Calculated properties

At the GGA-PBEsol level, natroxalate (NaCO2) (-1% uniaxial deformation along [010]) (remark: without LO-TO splitting) shows a highest-frequency Γ mode without LO–TO splitting of 1642 1/cm. When unstrained NaCO2 (P21/c) is measured, the highest zone-centre phonon is 1643 cm⁻¹ (Raman microprobe).

According to GGA-PBE, Al5P3As2 (space group I-4m2) has a cell volume per atom of 22 Å^3/atom.

According to CHGNet 0.3.0 (machine-learned potential), greenockite (CdS) ((11-20) plane strained biaxially by +1.2%) has a ΔE vs. the undeformed cell of 1.459 meV per atom and an average of the two in-plane principal stresses (tension taken as positive) of 0.564 GPa.

According to MACE-MPA-0 (machine-learned potential), KNbO2S (space group P4mm) has a cell volume per atom of 20 Å^3/atom.

According to rev-vdW-DF2, MoWO5 (space group I4mm) (at 5 GPa) has a cell volume per atom of 17 Å^3/atom.

According to DFT-LDA, Bi2CuSn (space group Pm) (on the lattice of In2CuSn) (remark: doubtful) has an average Fermi velocity of 8.981 10⁵ m/s.

According to rVV10, GeBi3SbS7 (space group P3m1) has a theoretical E_g (direct) of 0.538 eV.

According to DFT-LDA, In2GaAlSbAs3 (space group Cm) (-4.5% uniaxial deformation along [100]) has a cell volume per atom of 26 Å^3/atom.

At the GGA-PBE level, In3GaP4 (space group P-43m) shows a Poisson's ratio (Hill) of 0.269, a Vickers hardness (empirical model) of 5.202 GPa, a longitudinal sound velocity v_l (polycrystalline) of 4.941 km s⁻¹, a polycrystalline shear wave velocity of 2.778 km s⁻¹ and a Debye temperature from elastic constants of 314.6 K.

At the WC level, NiTa2 (space group Fm-3m) (-0.8% uniaxial strain along [001]) shows a near-Fermi-level density of states (DOS, window half-width ≈ 0.2 eV) of 1.210 states/eV per atom.

At the vdW-DF2 level, Cd2SeTe (space group R3m) ((0001) plane strained biaxially by -1.5%) (remark: without LO-TO splitting) shows a highest-frequency Γ mode without LO–TO splitting of 160 1/cm.

According to WC, ZnIn (space group Pm-3m) has a near-Fermi-level density of states (DOS, window half-width ≈ 0.2 eV) of 0.404 states/eV per atom, an average Fermi velocity of 15.40 10⁵ m/s, an elastic constant C11 of 49.27 GPa, an elastic constant C12 of 56.14 GPa and an elastic constant C44 of 2.68 GPa.

At the GGA-PBEsol level, TiSnSe (space group P3m1) (keeping the TiSnS lattice) shows a near-Fermi-level density of states (DOS, window half-width ≈ 0.2 eV) of 0.506 states/eV per atom and an average Fermi velocity of 4.442 10⁵ m/s.

At the DFT-LDA level, PbBi2SnO6 (space group R3) (remark: doubtful) shows an electron effective mass of 0.82 m_e.

According to PW91, AlN (space group Fm-3m) (at 3 GPa) has an enthalpy difference with respect to wurtzite of 141.6 meV per atom.

According to HSE, HfTiO4 (space group I-4m2) ((001) in-plane biaxial strain of +2%, no out-of-plane cell relaxation) has a theoretical E_g (direct) of 3.921 eV.

According to DFT-LDA, VC (space group P-6m2) has a net magnetic moment μ of 0.0 Bohr magnetons per atom.

According to MACE-MPA-0 (machine-learned potential), wurtzite AlSb (space group P63mc) has a G_VRH of 24.27 GPa, a polycrystalline Young's modulus (Hill) of 62.93 GPa, an elastic constant C11 of 85.85 GPa, an elastic constant C12 of 39.19 GPa, an elastic constant C13 of 30.78 GPa and an elastic constant C33 of 90.81 GPa. Measurements on AlSb (F-43m) find a shear modulus of 33 GPa (polycrystal, 298 K). Measurements on AlSb (zincblende, F-43m) find a Young's modulus of 79.4 GPa (isotropic polycrystal average).

At the LAK level, CoTi (space group Pm-3m) (remark: doubtful) shows a cell volume per atom of 14 Å^3/atom.

At the PBE+SOC level, ZnSiP2 (space group P4/mmm) shows a near-Fermi-level density of states (DOS, window half-width ≈ 0.2 eV) of 0.392 states/eV per atom.

At the GGA-PBEsol level, GaAl3P4 (space group Cm) (keeping the GaAl3As4 lattice) (remark: without LO-TO splitting) shows a highest-frequency Γ mode without LO–TO splitting of 377 1/cm.

At the r²SCAN level, HfTiGeSi3 (space group C2) (remark: doubtful: it includes the strain energy of another functional's geometry) shows a formation energy from the elements of -0.4 eV atom⁻¹.

At the HSE06@PBE level, anatase HfO2 shows a theoretical band-gap energy of 6.3 eV. Experimentally, HfO2 (amorphous) has a band gap of 5.7 eV (electron energy loss spectroscopy).

According to SevenNet-0 (machine-learned potential), Li2AuAs (space group Fm-3m) has a formation energy from the elements of -0.5 eV atom⁻¹.

According to EAM (force field), CoPt2Cu2 (space group R3m) (+3% uniaxial strain along [11-20], other dimensions held) has a ΔE vs. the undeformed cell of 9.125 meV per atom and a uniaxial stress σ (positive in tension) of 7.565 GPa.

According to PET-OMAD-S+D3(BJ) (machine-learned potential), chalcopyrite MgSiN2 (+3% uniaxial deformation along [110]) has a ΔE vs. the undeformed cell of 4.576 meV per atom and a uniaxial stress σ (positive in tension) of 4.574 GPa.

According to SevenNet-l3i5 (machine-learned potential), RuNiAl3 (space group I4mm) (-2% biaxial strain in the (110) plane) has a ΔE vs. the undeformed cell of 8.088 meV per atom and an average of the two in-plane principal stresses (tension taken as positive) of -5.025 GPa.

At the PBE+D3(BJ) level, SbTaCl8 (space group P2) shows a mass per unit volume of 3.401 g cm⁻³, a mean nearest-neighbor separation of 2.368 Å, a lattice parameter a of 6.227 Å, a unit-cell edge length b of 7.436 Å, a cell length c of 6.564 Å and a lattice parameter β (conventional cell) of 109.6 degrees.

At the GGA-PBEsol level, CdZn2S2Se (space group Imm2) (keeping the MgZn2S2Se lattice) (remark: doubtful) shows a static relative permittivity of 10.

At the GGA-PBE level, HfGeSi2O8 (space group I-4m2) ((001) plane strained biaxially by +1.6%) shows a ΔE vs. the undeformed cell of 4.593 meV per atom and an average of the two in-plane principal stresses (tension taken as positive) of 4.199 GPa.

According to GGA-PBE, PbMgSSe (space group R3m) has a static relative permittivity of 14.

According to PBE+D3(BJ), SnGeSi6O16 (space group C2) (-1% biaxial strain in the (010) plane) has a theoretical E_g (direct) of 3.998 eV.